First-principles data

## ZrOSe (P213)
r2SCAN results
lattice thermal conductivity in its best direction at 300 K by the Boltzmann equation in r2SCAN: 8.10 W/(m K)

## CsCu3TiSe4 (P2)
HSE06 results
calculated least direct gap: 2.33 eV

## BiRuO5 (P1)
r2SCAN+rVV10 results
volume: 15.8 Å³ per atom

## double perovskite LiBa2ReO6 (Fm-3m), (3 3 1) surface
r2SCAN+rVV10 results
surface energy: 0.95 J/m²

## CrFeAs2 (Pnnm), (1 2 0) surface
r2SCAN results
remark: perhaps lowered by a distortion
surface energy: 1.03 J/m²

## SrGa2Te4 (Cccm)
DD-r2SCANH with spin-orbit coupling results
calculated band gap: 1.19 eV
measured: SrGa2Te4 (I4/mcm): band gap 0.93 eV (powder, 295 K, diffuse reflectance)

## AgMg2GaS4 (Pmn21)
r2SCAN results
formation energy: -1.14 eV per atom

## Sc5Pt2Sb (I4/mcm)
r2SCAN, from the optical spectrum results
plasma energy of the free electrons: 1.80 eV

## MgTaN2 (I41/amd)
r2SCAN results
density: 9.53 g/cm³
energy above competing phases: 72 meV/atom
cohesive energy: 6.10 eV/atom
states at Fermi level: 0.20 per eV per atom

## KCa2LaF8 (I4/mmm)
r2SCAN results
shear modulus: 34 GPa
Young's modulus: 88 GPa

## In2C4As2N2H16Se7 (C2/c)
r2SCAN with spin-orbit coupling results
share of Rashba's pattern in the conduction edge's spins in r2SCAN: 0.00 %
valley splitting of the valence edge in r2SCAN: 0.000 meV

## orthorhombic palladium monogermanide
r2SCAN+rVV10 results
width of the hyperbolic range of photon energy: 0.00 eV
chroma C*: 1
lightness L*: 79
redness a*: -1
yellowness b*: 0.0
least plasma energy over polarisations: 4.62 eV

## Ag2HgGeTe4 (I-4)
r2SCAN results
net magnetic moment: 0.00 μB per atom

## PbSi3Te4 (R3m)
r2SCAN+rVV10 results
density: 5.75 g/cm³
energy above competing phases: 318 meV/atom
cohesive energy: 3.31 eV/atom

## stannite CuZn2InS4
HSE06 results
highest vibration at Γ, without the longitudinal shift, in HSE06: 335 cm⁻¹
strength of the strongest infrared line in HSE06: 943 km/mol per formula unit
strength per volume of all the infrared lines in HSE06: 12.48 km/mol per Å³
share of the strongest infrared line in the strength of all, in HSE06: 46 %
frequency of the strongest infrared line in HSE06: 260 cm⁻¹

## LaHg2Te (Cmcm), (1 3 1) surface
r2SCAN+rVV10 results
surface energy: 0.66 J/m²

## TlGe3SbTe5 (R3m)
r2SCAN+rVV10 results
bulk modulus: 38 GPa

## zinc-blende aluminum arsenide (F-43m)
r2SCAN results
hydrostatic piezoelectric coefficient: 0.0 pC/N
largest piezoelectric shear coefficient: 1.2 pC/N
largest coupling of a shear thickness vibration: 0.1 %

## Ta7W5 (Cmmm), (201) surface
r2SCAN results
work function: 4.84 eV

## AgZnGaTe3 (C2221), (0 1 0) surface
r2SCAN+rVV10 results
surface energy: 0.50 J/m²

## laitakarite (Bi4Se3)
r2SCAN+D4 results
bulk modulus: 35 GPa

## HfCoGa5 (P4/mmm), (1 1 2) surface, without spin polarization
r2SCAN results
work function: 4.58 eV

## BiInO4 (Cmmm)
r2SCAN results
net magnetic moment: 0.00 μB per atom

## PrCrTeO6 (P-31c), (10-10) surface
r2SCAN+U results
surface energy: 1.37 J/m²

## Ta6W5Ru (Immm)
r2SCAN+rVV10 results
bulk modulus: 269 GPa

## CaHg2 (P6/mmm), (10-12) surface
r2SCAN results
surface energy: 0.66 J/m²

## Sc3GaS6 (R3)
TASK results
calculated excess of the least direct gap over the band gap in TASK: 0.46 eV

## HgGa4As4S (I-4)
G0W0 with spin-orbit coupling results
calculated band gap: 0.91 eV

## Ga2GeSe (I-42d), (1 0 1) surface
r2SCAN+rVV10 results
remark: may be polar
surface energy: 0.91 J/m²

## Y2Ga3 (Cmcm)
r2SCAN results
remark: the magnetic order is undecided
net magnetic moment: 0.05 μB per atom

## ZrSn2O6 (P-31m)
r2SCAN results
lattice thermal conductivity in its best direction at 300 K by the Boltzmann equation in r2SCAN: 17.68 W/(m K)

## SrCaZn (P4/nmm)
r2SCAN results
phonon-limited resistivity at 300 K along the best direction in r2SCAN, with any correction for spin-orbit coupling: 25.13 μΩ cm